| Formula | Space group | Case | Functional | V/N [Å3/atom] | expt. |
|---|---|---|---|---|---|
| orthorhombic SrNiSi₃ | Fmm2 | - | HSE | 16.9 | - |
| tetragonal CeScSi | I4/mmm | -1% biaxial strain in the (001) plane | GGA-PBEsol | 22.3 | unstrained CeScSi (I4/mmm): volume 24.26 Å³/atom (diffraction) |
| Ti3NbPt2 | P4/mmm | - | PET-OMAD-S (machine-learned potential) | 15.7 | - |
| trigonal HfTi₂S₅Se | P3m1 | - | rVV10 | 21.2 | - |
| SiO2 | C2 | +0.75% uniaxial strain along [100] | GGA-PBEsol | 17.2 | unstrained SiO2 (P3221): volume 12.56 Å³/atom (diffraction) |
| tetragonal TiZnBi | I4/mmm | - | HSE | 20.4 | - |
| cubic InSnBi | F-43m | - | r²SCAN | 33.8 | - |
| orthorhombic ordered PbHf₀.₅Ti₀.₅O₃ | Imm2 | at 4 GPa | HSE | 13.7 | - |
| orthorhombic Cs₄AgI₃ | Cmmm | at 2 GPa | LDA | 45.7 | - |
| monoclinic PdSiS₃ | C2/m | - | rVV10 | 21.2 | - |
| tetragonal Li₂CdSnS₄ | I-42m | -3% biaxial strain in the (001) plane | MACE-MPA-0+D3(BJ) (machine-learned potential) | 21.6 | unstrained Li2CdSnS4 (Pmn21): volume 22.48 Å³/atom (296 K, diffraction) |
| tetragonal Ca₃LaFe₄C₄ | I4mm | - | SevenNet-0 (machine-learned potential) | 16.6 | - |
| TaAu3 | P4/mmm | - | GGA-PBEsol | 17.0 | - |
| tetragonal YNiLiSi₂ | I-4m2 | - | GGA-PBEsol | 15.2 | - |
| β-gallium(II) sulfide | P6₃/mmc | - | rev-vdW-DF2 | 21.7 | volume 21.57 Å³/atom (diffraction) |
| tetragonal Sr₂SeH₂ | I4/mmm | - | GGA-PBEsol | 19.6 | - |
| rhombohedral VPbO₂ | R-3m | - | SevenNet-l3i5 (machine-learned potential) | 15.5 | - |
| hexagonal strontium selenide | P6₃/mmc | - | GGA-PBEsol | 30.2 | SrSe (Fm-3m): volume 30.23 Å³/atom (diffraction) |
| rhombohedral ordered In₀.₄Al₀.₆As₀.₆Sb₀.₄ | R3m | - | HSE | 27.5 | - |
| tetragonal CuInSiS₄ | I-4 | - | HSE | 22.0 | - |
| InBiS2 | C2/m | at 8 GPa | SevenNet-l3i5 (machine-learned potential) | 21.7 | - |
| orthorhombic LaYPdZn | Amm2 | - | r2SCAN+SOC | 24.8 | - |
| tetragonal CsNaCdSe₂ | I-4m2 | - | LDA | 28.0 | - |
| Sn4PbSeTe4 | R3m | - | HSE12 | 32.0 | - |